DFT results

CsGeSbI6 (P312, No. 149), at 2 GPa by HSE06 (remark: without LO-TO splitting) -> highest phonon wavenumber at q = 0 (without LO–TO splitting) 172 cm^-1
intermetallic Ta4Cr3 (P6/mmm, No. 191), +2.4% uniaxial strain along [0001] by HSE06 (remark: without LO-TO splitting) -> highest phonon wavenumber at q = 0 (without LO–TO splitting) 317 cm^-1
intermetallic YPd2AgGa2 (P-3m1, No. 164) by PBEsol (remark: without LO-TO splitting) -> highest phonon wavenumber at q = 0 (without LO–TO splitting) 210 cm^-1
AgCuAl2Se4 (silver copper aluminum selenide) (I-42m, No. 121) by PBEsol (remark: without LO-TO splitting) -> highest phonon wavenumber at q = 0 (without LO–TO splitting) 377 cm^-1
Ag2SiTeO6 (R3, No. 146) by PBEsol (remark: without LO-TO splitting) -> highest phonon wavenumber at q = 0 (without LO–TO splitting) 693 cm^-1
Zr3SSe5 (P3m1, No. 156) by rVV10 (remark: without LO-TO splitting) -> highest phonon wavenumber at q = 0 (without LO–TO splitting) 296 cm^-1
wurtzite InAs (P63mc) by PBEsol (remark: without LO-TO splitting) -> highest phonon wavenumber at q = 0 (without LO–TO splitting) 211 cm^-1; vs expt.: InAs (P63mc): highest zone-centre phonon = 217.2 cm⁻¹ (nanostructure, 78 K, Raman scattering)
intermetallic ZrPtGa (P63/mmc, No. 194) by r²SCAN (remark: without LO-TO splitting) -> highest phonon wavenumber at q = 0 (without LO–TO splitting) 252 cm^-1
NaCuC2 (sodium copper carbide) (P4/mmm, No. 123) by r²SCAN (remark: without LO-TO splitting) -> highest phonon wavenumber at q = 0 (without LO–TO splitting) 2001 cm^-1
SrBeSbH (P3m1), +1.5% uniaxial strain along [0001] by LDA (remark: without LO-TO splitting) -> highest phonon wavenumber at q = 0 (without LO–TO splitting) 1475 cm^-1
InHf4C2As (P-6m2, No. 187) by PBEsol (remark: without LO-TO splitting) -> highest phonon wavenumber at q = 0 (without LO–TO splitting) 587 cm^-1
TlPF6 (R-3, No. 148), on the lattice of TlAsF6 by r²SCAN (remark: without LO-TO splitting) -> highest phonon wavenumber at q = 0 (without LO–TO splitting) 793 cm^-1